We ran r²SCAN on SeSnY2 (#141) and found that its net moment is 0.0 μB per atom.

We ran r²SCAN on barium manganate(V) (#166) and found that its calculated least direct gap is 2.01 eV and its calculated band gap with spin-orbit coupling is 1.97 eV.

We ran HSE06 on LiCdInSe3 (Cm) and found that its calculated least direct gap is 2.04 eV and its calculated band gap with spin-orbit coupling is 1.94 eV.

When AgCdAlTe3 (Cc) is calculated with r2SCANh, of the electrons alone, at long wavelengths, the birefringence is 0.029 and the refractive index is 2.681.

We ran Boltzmann equation in r2SCAN+U on AsLiNiO4 (#74) and found that its share of the lattice thermal conductivity that is tunnelling between modes at 300 K by the Boltzmann equation in r2SCAN+U is 3.94 % and its mean width of the phonons, as a share of their frequency, at 300 K by the Boltzmann equation in r2SCAN+U is 1.83 %.

We ran r2SCAN+rVV10 on MoSeTe (#8) and found that its energy of formation is -0.5 eV per atom.

We ran r2SCAN+rVV10 on CsSb2Tl4 (#166) and found that its net moment is 0.0 μB per atom.

We ran a photodiode's simulation (drift-diffusion, with HSE06's gap and AMSET on r2SCAN's bands) on KSb2Se4 (#2) and found that its bandwidth-efficiency product is 0.00 GHz and its quantum efficiency at 780 nm is 0.00 %.

We ran r2SCAN+U, with a whole hole on beta-chromium phosphate (#63) (element: O, hole: whole) and found that its first inflection of the O K edge in r2SCAN+U is 532.0 eV, its first peak of the O K edge in r2SCAN+U is 532.85 eV, its cross-section at the first peak of the O K edge in r2SCAN+U is 0.488 Mb and its tallest peak of the O K edge in r2SCAN+U is 537.0 eV.

We ran HSE06 with spin-orbit coupling on GeO6Se2 (#14) and found that its excess of the least direct gap over the band gap by HSE06 with spin-orbit coupling is 0.03 eV and its narrowing of HSE06's band gap by spin-orbit coupling is 0.01 eV.

We ran r2SCAN+rVV10 on NiRh2Se4 (#12) and found that its shear modulus is 41 GPa and its Young's modulus is 106 GPa.

We ran r²SCAN on La3Al4Si6 (P-3m1) and found that its calculated band gap is 0.0 eV.

We ran r²SCAN on ordered Sn0.75Ge0.25 (#115) and found that its volume is 32 Å³ per atom.

As measured, Ag2KPS4 (I-42m) has a volume of 22.56 Å³/atom (diffraction). When Ag2KPS4 (#121) is calculated with r2SCAN+rVV10, the volume is 22 Å³ per atom.

We ran r²SCAN on the (102) surface of HgMg2S4Zn (#121) and found that its surface energy is 0.5 J/m².

As measured, Ni2Si (P63/mmc) has a volume of 10.22 Å³/atom (diffraction). We ran r²SCAN on θ-dinickel silicide (#194) and found that its volume is 11 Å³ per atom.